* SbVTe4 [No. 31], ε_biax = -1% in the (001) plane: PBE+D3(BJ) density of electronic states g(E) within roughly 0.4 eV on either side of the Fermi level 0.717 states/eV per atom
* Cd7Sb [No. 123]: PBE (remark: without LO-TO splitting) highest-frequency Γ mode without LO–TO splitting 108 cm⁻¹
* hexagonal perovskite rubidium nickel chloride, ε_biax = -0.75% in the (0001) plane: SevenNet-l3i5 (machine-learned potential) atomic volume 25.5 A^3/atom; vs expt.: unstrained RbNiCl3 (P63/mmc): volume = 24.74 Å³/atom (diffraction)
* Sn2GeSiO8 [P2/m], -1% biaxial strain in the (001) plane: PBEsol theoretical E_gap 1.56 eV
* emplectite (CuBiS2): PET-OMat-S (machine-learned potential) atomic volume 22.4 A^3/atom; vs expt.: volume = 21.81 Å³/atom (diffraction)
* TiWCN [No. 160]: PET-MAD-S 1.6 (machine-learned potential) elastic tensor component C44 170.8 GPa, Hill-averaged Poisson ratio 0.277, longitudinal sound velocity vl (polycrystalline) 6.479 km/s, vt (polycrystal) 3.597 km/s, Debye temperature from elastic constants 552.1 K
* HfSnTi2O8 [No. 3]: PBEsol (remark: doubtful) average electron effective mass 4.41 m0
* cubic double perovskite cesium silver indium bromide, under 4.5 GPa: PBE lowest optical-branch frequency at the BZ center (negative for an imaginary mode) 10.33 cm⁻¹
* PtRuGeSi [P4mm]: PET-OMat-S (machine-learned potential) (remark: without LO-TO splitting) highest-frequency Γ mode without LO–TO splitting 312 cm⁻¹
* indium monotelluride [No. 194], ε_[11-20] = -0.75%, uniaxial: PBE+D3(BJ) lowest optical-branch frequency at the BZ center (negative for an imaginary mode) 16.84 cm⁻¹
* Lu3Si2F [P-4m2]: HSEsol theoretical E_gap 0.00 eV
* HfTa2NbC4 [P2/m], +4.5% shear strain between [010] and [001]: r2SCAN average nearest-neighbor distance 2.217 Å
* ZrSi3O8 [No. 156]: rigid-ion Morse (force field) atomic volume 20.5 A^3/atom
* Si6CGe5 [No. 156], under 4 GPa: PBE density of electronic states g(E) within roughly 0.4 eV on either side of the Fermi level 0.085 states/eV per atom
* PbSiP2 [No. 160]: PET-OMAD-S+D3(BJ) (machine-learned potential) (remark: without LO-TO splitting) highest-frequency Γ mode without LO–TO splitting 521 cm⁻¹
* Sn4C3Ge [No. 156]: LDA density of electronic states g(E) within roughly 0.2 eV on either side of the Fermi level 0.168 states/eV per atom